Simulation summary

CuCoS2 (copper cobalt sulfide) in P6_3/mmc by PBEsol+DMFT -> largest lasting moment of a d shell in the paramagnet 0.024 μB, largest instantaneous moment of a d shell 1.255 μB
intermetallic Ti3Pd4 in I4/mmm by DFT-HSE06 -> volume 15.5 Å³/atom
YCu2As2 (yttrium copper arsenide) in P-3m1 by MACE-MPA-0 (machine-learned potential) -> formation energy -0.63 eV/atom
Nb2WMoSe8 in Pmm2, +2.25% uniaxial strain along [100], other dimensions held by r2SCAN+D3(BJ) -> density of states within about 0.4 eV of the Fermi level 0.400 states/eV per atom, energy relative to the unstrained cell 4.887 meV/atom, uniaxial stress, positive in tension 3.538 GPa
Lu2GeO2 in I4/mmm by DFT-PBEsol -> volume 17.3 Å³/atom
C30H18 in C2/c, at a pressure of 6 GPa by HSE06+D3 -> lattice constant a 20.46 Å, lattice constant b 4.964 Å, lattice constant c 15.48 Å, density 1.602 g/cm³, mean distance to the nearest neighbour 1.142 Å, shortest distance from H to its first shell of neighbours 1.076 Å [experiment: C30H18 (C2/c): a = 22.535, b = 5.356, c = 16.749 Å (173.15 K, X-ray diffraction, on the paper's own axes)]
Al4NAs3 in Pmm2 by PET-OMAD-S (machine-learned potential) -> formation energy -0.51 eV/atom
C17H22B10 in P-1 by SCAN+rVV10 -> calculated smallest direct gap 2.213 eV
intermetallic Ni2Fe2Co2Pd in Cm, R3m-ordered, unlike-pair fraction 0% by HSEsol (remark: doubtful: it includes the strain energy of another functional's geometry) -> energy relative to the Pm order with 46% unlike pairs 52.71 meV/atom
LuAuSSe in C2/m by DFT-PBEsol -> volume 22.8 Å³/atom
intermetallic Ta5Cr3 in P4/mmm by PET-OMat-S (machine-learned potential) -> formation energy -0.03 eV/atom
CaCoNi3O8 in R-3m by WC -> magnetic moment 0.07 μB/atom